Simulation summary

Experiment gives Mo (Im-3m) a volume of 15.57 Å³/atom (diffraction). Within rSCAN, body-centered cubic molybdenum is found to have a mean atomic volume of 15.6 Å3/atom.
ScLiO2 in R-3m was studied in OFR2, where its mean atomic volume equals 12.4 Å3/atom.
Within r²SCAN, ScGa2AlO6 in C2/m is found to have a calculated E_gap of 2.43 eV.
Within r²SCAN, HfAg5 in P4/mmm (+2% biaxial strain in the (001) plane) is found to have an electronic density of states near the Fermi level (within about 0.2 eV) of 0.566 states/eV per atom and an average in-plane stress (tensile positive) of 1.198 GPa.
Within HSE06, Ta5Cr in C2/m (+1% uniaxial strain along [001]) is found to have a mean atomic volume of 17.1 Å3/atom.
LuGa4N5 in I4/m was studied in OFR2, where its electron band mass equals 0.25 m_0.
Lu3S2 in R-3m was studied in r²SCAN, where its ΔE_f equals -1.72 eV per atom.
Within PET-OMat-S (machine-learned potential), MgCd4S2Se3 in R3m is found to have a VRH shear modulus G of 16.22 GPa, a Young's modulus (Voigt–Reuss–Hill average) of 43.70 GPa, a c11 of 73.83 GPa, a c12 of 36.67 GPa, a c13 of 32.26 GPa and a c33 of 79.34 GPa.
Within PET-OMAD-S (machine-learned potential), Mg2Rh in C2/c is found to have a lowest q = 0 optical phonon frequency ν_opt (minus sign if imaginary) of 80.78 cm^-1.
Measurements on unstrained SnS2 (2H) find a band gap of 2.18 eV. tin(IV) sulfide in Fd-3m (-2.4% uniaxial strain along [001]) was studied in RS-DDH, where its calculated E_gap equals 2.19 eV.
Within vdW-DF2, K2NbAsO6 in Fm-3m (remark: doubtful: it includes the strain energy of another functional's geometry) is found to have a ΔE_f of -1.98 eV per atom.
Ga3AlP2N2 in Cmm2 was studied in r²SCAN (remark: doubtful: the gap is so narrow that the bands may be crossed or inverted), where its calculated E_gap equals 0.02 eV.
Within r²SCAN, LaZrCo2Si2 in P-3m1 (-3% biaxial strain in the (0001) plane) (remark: without LO-TO splitting) is found to have a highest Γ-point phonon frequency of 358 cm^-1.
Ba3SrAu2O4Br2 in Cm was studied in optB88-vdW, where its calculated E_gap equals 2.52 eV.
Within r²SCAN, In3Al2GaP6 in C2/m is found to have a mean atomic volume of 18.5 Å3/atom.
Within PET-MAD-S 1.6 (machine-learned potential), BeZnSe2 in P-4m2 is found to have a mean atomic volume of 19.8 Å3/atom.
Within HSE06, NiCu2Sn4 in C2/m (+2% uniaxial strain along [001], other dimensions held) is found to have a calculated E_gap of 0.00 eV.
BaAg2Se2 in P-3m1 (on the lattice of SrAg2Se2) was studied in rSCAN, where its calculated minimum vertical band gap equals 1.133 eV.
Ca2SbI in R-3m was studied in GGA-PBEsol, where its mean atomic volume equals 33.4 Å3/atom.
Cu2Sc2SO3 in Cm was studied in HSE06, where its calculated minimum vertical band gap equals 2.705 eV.
Within r²SCAN, Ir2RhCu in P4mm is found to have a room-temperature resistivity of 7.0 μΩ·cm.
Within r²SCAN, InAu2Bi in P1 (remark: doubtful: the cell's symmetry or starting geometry may have kept it from a lower structure) is found to have a lattice constant a of 4.148 angstrom, a b-axis length of 4.074 angstrom, a unit-cell edge length c of 5.803 angstrom and an average nearest-neighbor distance around Bi (CN = 6) of 2.997 angstrom.
Within HSE06, MgLaNi2Ge2 in P-3m1 (on the lattice of MgLaNi2Si2) is found to have a calculated E_gap of 0.00 eV.
Within GGA-PBEsol, LiScC in F-43m (+1% uniaxial strain along [111]) (remark: without LO-TO splitting) is found to have a highest Γ-point phonon frequency of 518 cm^-1.